Simulation summary

Task: estimate the PBEsol result for a (110) slab of Ca₅PdAu₄ [No. 123] (7.5 Å slab).
Answer: work function 2.95 eV

Task: estimate the LDA result for a (001) slab of VCr₃ [No. 63] (6.0 Å slab).
Answer: work function 5.09 eV

Q: What does r2SCAN give for V₃Ru₂ [No. 123]?
A: The volume is 13.3 Å³/atom.

Q: What does vdW-DF2 give for a (112̄0) slab of Pb₃Sn₂STe₄ [No. 160] (8.9 Å slab)?
A: The ionization energy is 4.98 eV.

Task: estimate the PBEsol result for a neutral Pd vacancy (V_{Pd}) in UPd₂S₄ [No. 15] (supercell size: 28 atoms).
Answer: mean outward shift of the defect site's first shell of neighbours -0.042 Å and largest shift of a host atom 0.246 Å

Task: estimate the r2SCAN+SOC result for a neutral Ga-on-Pt antisite (next to 4 Hf and 8 Pt) in HfPt6Ga [P4/mmm] (32-atom cell).
Answer: density of states within about 0.4 eV of the Fermi level 0.303 states/eV per atom

Task: estimate the optB88-vdW result for a (112̄0) slab of NaZrS₂ [No. 166] (3.6 Å slab).
Answer: work function 3.58 eV

Q: What does SG4 give for BaCu₂O₂ [No. 141]?
A: The volume is 16.0 Å³/atom.
Experiment gives it a volume of 16.48 Å³/atom (diffraction).

Q: What does AM05 give for a neutral Ti vacancy in O3-NaTiS2 [R-3m] (28-atom cell)?
A: The density of states within about 0.4 eV of the Fermi level is 0.401 states/eV per atom.

Task: estimate the PBEsol result for neutral antisite Nb on the Co sublattice (Nb_{Co}) (next to 4 Co, 2 Cr and 6 Nb) in NbCrCo [No. 38] (36-atom host supercell, chemical potentials taken from the elemental phases).
Answer: defect formation energy 1.31 eV

Task: estimate the PBEsol result for a (100) slab of Co₂Pt₅Ni₃ [No. 12] (12.2 Å slab).
Answer: calculated band gap 0.00 eV

Task: estimate the r2SCAN result for TaNb₂WMo₄ [No. 10].
Answer: energy of formation -0.09 eV/atom